Computed values

| crystal | symmetry | case | expt. | functional | remark | result |
|---|---|---|---|---|---|---|
| Ga2AlSb3 | I-4m2 | - | - | rSCAN | - | volume 29.1 Å³ per atom |
| VTaO4 | Cmmm | - | - | AM05 | - | net moment 0.32 μB per atom |
| WMoS3Se | - | sheet | - | GGA-PBE | doubtful | electron affinity 4.06 eV |
| Ag3In3Sb2 | Pmm2 | at 4 GPa | - | PET-OMat-S (machine-learned potential) | - | volume 22.6 Å³ per atom |
| LiBO2 | I-42d | -1% uniaxial strain along [001] | unstrained LiBO2 (P21/c): optical gap 7.56 eV (vacuum-UV transmission cutoff) | HSE06@PBE | - | calculated smallest direct gap 9.295 eV |
| TiSiC2 | R3m | - | - | PET-MAD-S 1.6 (machine-learned potential) | - | lowest optical phonon at the zone centre (negative if imaginary) 196.1 cm⁻¹ |
| Ti6AlInC2 | Pmma | +1.5% biaxial strain in the (100) plane | - | GGA-PBEsol | - | volume 14.8 Å³ per atom |
| TlAsF6 | R-3 | - | - | PET-MAD-S 1.6 (machine-learned potential) | - | volume 15.2 Å³ per atom |
| TaNbCN | P3m1 | +1% uniaxial strain along [1-100], other dimensions held | - | PET-OMAD-S (machine-learned potential) | - | energy relative to the unstrained cell 1.675 meV/atom; uniaxial stress, positive in tension 4.729 GPa |
| In2Ag3Bi2 | C2/m | - | - | LDA | - | density of states within about 0.2 eV of the Fermi level 0.346 states/eV per atom |
| Pd2HgSe3 | P-3m1 | - | a = 7.31, c = 5.283 Å (powder diffraction) | GGA-PBE | - | density 8.237 g/cm³; mean distance to the nearest neighbour 2.560 Å; lattice constant a 7.473 Å; lattice constant c 5.422 Å; mean distance from the Pd site to its first shell of neighbours 2.514 Å |
| Mg2STe | P3m1 | +2% biaxial strain in the (11-20) plane | - | PBE+D3(BJ) | without LO-TO splitting | top optical phonon 342 cm⁻¹ |
| ZrTe5 | - | 2D slab | - | GGA-PBEsol | doubtful | work function 4.42 eV |
| Sr2ZrTiO6 | P4/mmm | - | - | GGA-PBEsol | doubtful: it includes the strain energy of another functional's geometry | energy of formation -3.26 eV per atom |
| InTaAs2I2 | Pm | at 1 GPa | - | LDA | - | volume 25.4 Å³ per atom |
| Ge3SiO8 | C2 | -1.6% biaxial strain in the (010) plane | - | GGA-PBE | - | lowest optical phonon at the zone centre (negative if imaginary) 64.06 cm⁻¹; mean electronic relative permittivity 2.747; long-wavelength refractive index (mean over directions) 1.657 |
| grattarolaite (Fe3PO7) | - | -2.25% biaxial strain in the (0001) plane, other dimensions held | - | GGA-PBEsol | not the ground state | lowest optical phonon at the zone centre (negative if imaginary) -35.01 cm⁻¹ |
| Bi2Te2ClI | P3m1 | - | - | PBE+D3(BJ) | - | lowest optical phonon at the zone centre (negative if imaginary) 20.02 cm⁻¹ |
| WCo3PtNi3 | P-4m2 | - | - | CHGNet 0.3.0 (machine-learned potential) | - | volume 11.9 Å³ per atom |
| CdZn2Te3 | C222 | - | - | PET-OMat-S (machine-learned potential) | - | lowest optical phonon at the zone centre (negative if imaginary) 30.94 cm⁻¹ |
| B2Al5As5Sb2 | R3m | - | - | HSE06 | - | calculated smallest direct gap 1.510 eV |
| InCuSn2 | P-6m2 | - | - | PET-OMat-S (machine-learned potential) | without LO-TO splitting | top optical phonon 177 cm⁻¹ |
| InBN2 | P-6m2 | on the lattice of GaBN2 | - | r2SCAN+rVV10 | - | mean distance to the nearest neighbour 1.691 Å; mean distance from the In site to its 3 nearest neighbours 1.691 Å |
| H4ScNF4 | I4/mcm | at 4 GPa | H4ScNF4 (Pnma) at ambient pressure: volume 10.73 Å³/atom (93 K, diffraction) | PBE+D3(BJ) | - | volume 9.4 Å³ per atom |
| NbMn2 | P63/mmc | -0.5% uniaxial strain along [11-20] | unstrained NbMn2 (C14, P63/mmc): a = 4.87, c = 7.97 Å | GGA-PBE | - | lattice constant c 7.904 Å; density 8.536 g/cm³; mean distance to the nearest neighbour 2.506 Å; shortest distance from Mn to its first shell of neighbours 2.322 Å; longest distance from Mn to its first shell of neighbours 2.472 Å; mean transverse strain 0.194 % |
| HfZrO4 | I41/a | - | - | r²SCAN | - | energy relative to the I-4m2 structure -3.46 meV/atom |
| Ga3PAs2 | Cm | -1.2% uniaxial strain along [001] | - | HSE06@PBE | - | calculated band gap 1.38 eV |
| Nb4AsP3 | Cm | +1.6% biaxial strain in the (100) plane, other dimensions held | - | GGA-PBE | doubtful | density of states within about 0.2 eV of the Fermi level 0.164 states/eV per atom |
| Sn7Si | P3m1 | +1.5% biaxial strain in the (0001) plane | - | r²SCAN | - | energy relative to the unstrained cell 4.714 meV/atom; mean in-plane stress, positive in tension 1.435 GPa |
| Mg2CdZnSe4 | Pm | -1% uniaxial strain along [100] | - | revPBE | - | energy relative to the unstrained cell 0.545 meV/atom; uniaxial stress, positive in tension -0.616 GPa |
| Au7Ag | Pmmm | +1.5% uniaxial strain along [001], other dimensions held | - | EAM (force field) | - | energy relative to the unstrained cell 2.033 meV/atom; uniaxial stress, positive in tension 2.509 GPa |
| AsSbSTe2 | - | 2D slab | - | GGA-PBE | - | ionization potential 4.95 eV |